Calculations on tetragonal Ba2NiN2 (I4/mmm, #139) with BEEF-vdW yield a maximum site-projected spin moment of 0.943 Bohr magnetons.
Calculations on the (11-20) surface of CsInVCl6 (P312) (13.0 Å film) with r2SCAN+rVV10 (remark: not the ground state) yield a maximum site-projected spin moment of 2.564 Bohr magnetons.
With HSE, we obtain for the N_S defect (next to 1 Ca and 5 Sr) in orthorhombic ordered Sr0.75Ca0.25S (Cmmm, #65) (site fraction 1/16) (remark: doubtful: two programs disagree under PBEsol) a maximum site-projected spin moment of 0.869 Bohr magnetons.
Calculations on trigonal Mo3VSe4Te4 (P3m1, #156) with BEEF-vdW (remark: doubtful: the moment doesn't fit the electron count, so bands are partly filled on this k-mesh) yield a maximum site-projected spin moment of 0.918 Bohr magnetons.
Experiment gives RbMnCl3 (phase not stated) an ordered moment of 4.2 μB (for Mn, 4.2 K, from (102) magnetic line, neutron diffraction). Calculations on tetragonal RbMnCl3 (P4/mbm, #127) with r2SCAN+rVV10 (remark: not the ground state) yield a maximum site-projected spin moment of 4.550 Bohr magnetons.
Calculations on the (010) surface of Fe2Pt2Pd5 (C2/m) (3.8 Å film) with HISS (remark: doubtful: the result may have an error that comes from the set-up or the analysis) yield a maximum site-projected spin moment of 3.582 Bohr magnetons.
With HSE, we obtain for monoclinic Y2CrMnO6 (010) (P21/c, #14) (11.3 Å thick film) (remark: not the ground state) a maximum site-projected spin moment of 3.434 Bohr magnetons.
When Sr2MnWO6 (P21/c) is measured, the ordered moment is 4.54 μB (for Mn, 2.4 K, neutron powder diffraction). Calculations on monoclinic Sr2MnWO6 (P21/c, #14) with r²SCAN (remark: not the ground state) yield a maximum site-projected spin moment of 4.308 Bohr magnetons.
With r2SCAN+D3(BJ)-ATM, we obtain for Hf2TiVO8 (Pmmm) a maximum site-projected spin moment of 0.893 Bohr magnetons.
With GGA-PBEsol, we obtain for the Nb_Co defect in PtCoO2 delafossite (site fraction 1/7) a maximum site-projected spin moment of 0.234 Bohr magnetons.
Measurements on SrFeO3 (Pm-3m) find an ordered moment of 2.7 μB (cubic perovskite, for Fe, spiral order, near-stoichiometric oxygen). Calculations on cubic perovskite SrFeO3 with HSE yield a maximum site-projected spin moment of 3.667 Bohr magnetons.
Calculations on MoIn2SbO8 (Cmmm) with DFT-LDA (remark: not the ground state) yield a maximum site-projected spin moment of 0.000 Bohr magnetons.
Calculations on the F_O defect (4-fold site) in monoclinic ScHf2NbO8 (C2, #5) (site fraction 1/16) with r²SCAN (remark: doubtful: the result may have an error that comes from the set-up or the analysis) yield a maximum site-projected spin moment of 0.517 Bohr magnetons.
With HSE, we obtain for a (110) film of K2CuO2 (about 11 Å thick (on the ordered crystal's own axes), with Hg for the outermost Cu) a maximum site-projected spin moment of 0.489 Bohr magnetons.
Calculations on a (110)-oriented film of Ti3W2Zn (about 9 Å thick, with vanadium in place of the outermost titanium) with GGA-PBEsol (remark: doubtful) yield a maximum site-projected spin moment of 0.467 Bohr magnetons.
With HSE, we obtain for the Mo_Ga defect in 3R-CuGaO2 (dopant: Mo, 25%) (remark: doubtful: two programs disagree under PBEsol) a maximum site-projected spin moment of 2.531 Bohr magnetons.
Calculations on rhombohedral CrRuFeGe (R3m, #160) with r²SCAN (remark: doubtful) yield a maximum site-projected spin moment of 2.223 Bohr magnetons.
Calculations on the Y_Ba defect in orthorhombic BaHOI (Pnma, #62) (site fraction 1/8) with r²SCAN (remark: doubtful: differences from other cells or methods may come from unequal k-meshes, smearings or other settings) yield a maximum site-projected spin moment of 0.220 Bohr magnetons.
With HSE, we obtain for a free-standing 2D crystal of tetragonal FeMoO4Cl (P4/nmm, #129) (1 ML) (remark: not the ground state) a maximum site-projected spin moment of 4.135 Bohr magnetons.
With HSE, we obtain for Fe substituting for Ca in CaNbO3 (R3c) (1 in 6) a maximum site-projected spin moment of 3.123 Bohr magnetons.
Measurements on TlMnCl3 (phase not stated) find an ordered moment of 4.7 μB (for Mn, 4.2 K, neutron diffraction). Calculations on orthorhombic TlMnCl3 (Pnma, #62) with HSE yield a maximum site-projected spin moment of 4.590 Bohr magnetons.
Calculations on tetragonal KReClF5 (I4mm, #107) with GGA-PBEsol yield a maximum site-projected spin moment of 1.476 Bohr magnetons.
When Ba2YOsO6 (Fm-3m) is measured, the ordered moment is 1.65 μB (cubic ordered double perovskite, for Os, 3.5 K, magnetic neutron powder diffraction). Calculations on cubic Ba2YOsO6 (Fm-3m, #225) with r²SCAN (remark: not the ground state; doubtful: differences from other cells or methods may come from unequal k-meshes, smearings or other settings) yield a maximum site-projected spin moment of 1.379 Bohr magnetons.
Calculations on the neutral Cl_Tl defect in rhombohedral TlO3Cl (R3m, #160) (35-site supercell) with r²SCAN (remark: doubtful) yield a maximum site-projected spin moment of 0.535 Bohr magnetons.